DFT results

formula & space group & case & observed & method & remark & result \\
\hline
anatase titanium dioxide & I4₁/amd & pressurized to 2.5 GPa & TiO2 (anatase, I41/amd) at ambient pressure: bulk modulus 190 GPa (298 K, isothermal) & GGA-PBEsol & - & bulk modulus 197 GPa \\
L12 ScPt₃ & Pm3̄m & uniaxial strain ε = +3% along [001] & - & GGA-PBEsol & - & electrical resistivity at 300 K 16.3 uOhm cm \\
zinc-blende GaSb & F-43m & -3.6% biaxial strain in the (001) plane, other dimensions held & unstrained GaSb (zincblende, F-43m): band gap 0.75 eV (300 K) & r²SCAN & - & calculated minimum vertical band gap 0.858 eV \\
cubic scandium chloride & Pm3̄m & - & ScCl3 (R-3): volume 26.11 Å³/atom (293 K, diffraction) & GGA-PBEsol & - & volume per atom 29.8 Å3/atom \\
cubic NaPd & Fd3̄m & - & - & GGA-PBEsol & doubtful & electrical resistivity at 300 K 12.4 uOhm cm \\
NaCl-type scandium monoselenide & - & - & volume 20.09 Å³/atom (diffraction) & GGA-PBEsol & - & volume per atom 19.6 Å3/atom \\
trigonal BaAlGeH & P3m1 & under biaxial strain of +2% in the (0001) plane, other dimensions fixed & - & GGA-PBEsol & doubtful & directionally averaged hole effective mass (harmonic mean) 0.541 m_0 \\
alpha-Sn & Fd-3m & -1% biaxial strain in the (001) plane & unstrained Sn (gray, Fd-3m): Debye temperature 210 K (calorimetric, low-temperature limit) & GGA-PBEsol & - & θ_D from elastic constants 199.6 K \\
rock-salt strontium oxide & Fm3̄m & (111) in-plane biaxial strain of -1% & unstrained SrO (Fm-3m): electron mass 0.77 m_e (polaron, Hall mobility) & PBEsol+D3(BJ) & - & m_e* 0.49 m_0 \\
scheelite-type KTcO4 & I41/a & - & formation enthalpy -1035.1 kJ/mol (298 K) & GGA-PBEsol & - & ΔH_f -1.81 eV atom⁻¹ \\
C & Fd-3m & at 12 GPa & C (cubic, Fd-3m) at ambient pressure: bulk modulus 442 GPa (298 K) & GGA-PBE & - & bulk modulus 477 GPa \\
rhombohedral TlYTe₂ & R3̄m & in the KYTe₂ lattice & - & PBE0@PBE & - & calculated band gap 1.74 eV \\
cristobalite-type BAsO4 & I-4 & at 6 GPa & BAsO4 (I-4) at ambient pressure: volume 11.26 Å³/atom (diffraction) & GGA-PBEsol & - & volume per atom 10.5 Å3/atom \\
SrIr2 & Fd-3m & - & - & r²SCAN & - & volume per atom 19.0 Å3/atom \\
CsCl-type TiRu & - & (110) in-plane biaxial strain of +3% & - & r²SCAN & - & DOS near E_F (about ±0.2 eV) 0.229 states/eV per atom; Fermi-surface average of v_F 7.053 10⁵ m/s; direction-averaged ω_p 4.481 eV; directionally averaged resistivity–mean free path product 17.54 10⁻¹⁶ Ω m²; elastic strain energy 29.56 meV per atom; average in-plane stress (tensile positive) 10.44 GPa \\
rock-salt magnesium selenide & - & - & - & DFT-LDA & - & directionally averaged hole effective mass (harmonic mean) 0.349 m_0 \\